DFT results

[hybrid DFT (HSE06)] dorallcharite (TlFe₃(SO₄)₂(OH)₆): largest absolute integrated magnetization in any Fe atomic sphere = 4.09 μ_B
[hybrid DFT (HSE06)] Sc5CSe4 (I4/m): largest absolute integrated magnetization in any Sc atomic sphere = 0.11 μ_B
[hybrid DFT (HSE06)] K₂MoO₂(PO₄) (Fmm2): largest absolute integrated magnetization in any Mo atomic sphere = 0.44 μ_B
[hybrid DFT (HSE06)] RbMoCl₆ (C2/c): largest absolute integrated magnetization in any Mo atomic sphere = 0.70 μ_B
[hybrid DFT (HSE06)] Li₂CaMnCl₈ (P-1): largest absolute integrated magnetization in any Mn atomic sphere = 3.17 μ_B
[hybrid DFT (HSE06)] Sr₂CePaN₄ (P2/m): largest absolute integrated magnetization in any Ce atomic sphere = 0.89 μ_B
[hybrid DFT (HSE06)] (VO)₃(AsO₄)₂·2H₂O (P-1): largest absolute integrated magnetization in any V atomic sphere = 0.77 μ_B, largest absolute integrated magnetization in any O atomic sphere = 0.12 μ_B
[hybrid DFT (HSE06)] CaEuV₂O₆ (Pmn2₁): largest absolute integrated magnetization in any Eu atomic sphere = 6.26 μ_B, largest absolute integrated magnetization in any V atomic sphere = 1.02 μ_B
[hybrid DFT (HSE06)] Ag₃CuCl₈ (C2/m): largest absolute integrated magnetization in any Cu atomic sphere = 0.66 μ_B, largest absolute integrated magnetization in any Ag atomic sphere = 0.41 μ_B, largest absolute integrated magnetization in any Cl atomic sphere = 0.24 μ_B
[hybrid DFT (HSE06)] MgFeF₄ (C2/c): largest absolute integrated magnetization in any Fe atomic sphere = 3.48 μ_B
[hybrid DFT (HSE06)] MgNb4Se8 (C2/m): largest absolute integrated magnetization in any Nb atomic sphere = 0.44 μ_B
[hybrid DFT (HSE06)] Tl2Ba2CuO6 (I4/mmm): largest absolute integrated magnetization in any Cu atomic sphere = 0.65 μ_B
[hybrid DFT (HSE06)] Sr₃Mn₂O₈ (R-3m): largest absolute integrated magnetization in any Mn atomic sphere = 1.54 μ_B
[hybrid DFT (HSE06)] FeV(PO₄)₂(OH)₂ (P-1): largest absolute integrated magnetization in any Fe atomic sphere = 4.09 μ_B
[hybrid DFT (HSE06)] Ba₄CuIr₂O₉ (P1): largest absolute integrated magnetization in any Cu atomic sphere = 0.69 μ_B
[hybrid DFT (HSE06)] Mn₃Fe₂Ti(PO₄)₆ (P1): largest absolute integrated magnetization in any Fe atomic sphere = 3.47 μ_B, largest absolute integrated magnetization in any Mn atomic sphere = 3.31 μ_B
[hybrid DFT (HSE06)] Na₂CoFeF₈ (Cmmm): largest absolute integrated magnetization in any Fe atomic sphere = 4.07 μ_B, largest absolute integrated magnetization in any Co atomic sphere = 3.14 μ_B, largest absolute integrated magnetization in any F atomic sphere = 0.16 μ_B
[hybrid DFT (HSE06)] BaCoNpO5 (C2/c): largest absolute integrated magnetization in any Co atomic sphere = 2.49 μ_B, largest absolute integrated magnetization in any Np atomic sphere = 1.09 μ_B
[hybrid DFT (HSE06)] kosmochlor (NaCrSi₂O₆): largest absolute integrated magnetization in any Cr atomic sphere = 2.44 μ_B; vs experimental value: ordered moment 2.3 μB (for Cr)
[hybrid DFT (HSE06)] Ag2PbFeF8 (P2/m): largest absolute integrated magnetization in any Fe atomic sphere = 4.12 μ_B, largest absolute integrated magnetization in any Ag atomic sphere = 0.33 μ_B, largest absolute integrated magnetization in any F atomic sphere = 0.12 μ_B
[hybrid DFT (HSE06)] La₂TiVO₆ (P2₁/c): largest absolute integrated magnetization in any V atomic sphere = 2.08 μ_B
[hybrid DFT (HSE06)] ZnNiTiO₄ (P4₁22): largest absolute integrated magnetization in any Ni atomic sphere = 1.70 μ_B
[hybrid DFT (HSE06)] CaNb3O6 (Immm): largest absolute integrated magnetization in any Nb atomic sphere = 0.20 μ_B
[hybrid DFT (HSE06)] CsCuRu₂O₈ (R-3): largest absolute integrated magnetization in any Cu atomic sphere = 0.80 μ_B, largest absolute integrated magnetization in any Ru atomic sphere = 0.66 μ_B, largest absolute integrated magnetization in any O atomic sphere = 0.13 μ_B
[hybrid DFT (HSE06)] BaAcCrO₄ (I4mm): largest absolute integrated magnetization in any Cr atomic sphere = 2.43 μ_B
[hybrid DFT (HSE06)] CrSn(PO4)2 (P21/m): largest absolute integrated magnetization in any Cr atomic sphere = 3.11 μ_B
[hybrid DFT (HSE06)] Ac₂OsO₆ (P2₁/c): largest absolute integrated magnetization in any Os atomic sphere = 0.86 μ_B, largest absolute integrated magnetization in any O atomic sphere = 0.11 μ_B
[hybrid DFT (HSE06)] Co(H₂PO₄)₂·2H₂O (P2₁/c): largest absolute integrated magnetization in any Co atomic sphere = 2.67 μ_B
[hybrid DFT (HSE06)] K₃NaF₆ (C2/c): largest absolute integrated magnetization in any F atomic sphere = 0.49 μ_B
[hybrid DFT (HSE06)] K₆NbP₄ (P6₃mc): largest absolute integrated magnetization in any P atomic sphere = 0.18 μ_B, largest absolute integrated magnetization in any Nb atomic sphere = 0.11 μ_B
[hybrid DFT (HSE06)] C₁₈H₁₄Cl₄CuN₄O₁₀ (P-1): largest absolute integrated magnetization in any Cu atomic sphere = 0.79 μ_B
[hybrid DFT (HSE06)] Mg₇Mn₅O₁₂ (P3m1): largest absolute integrated magnetization in any Mn atomic sphere = 4.26 μ_B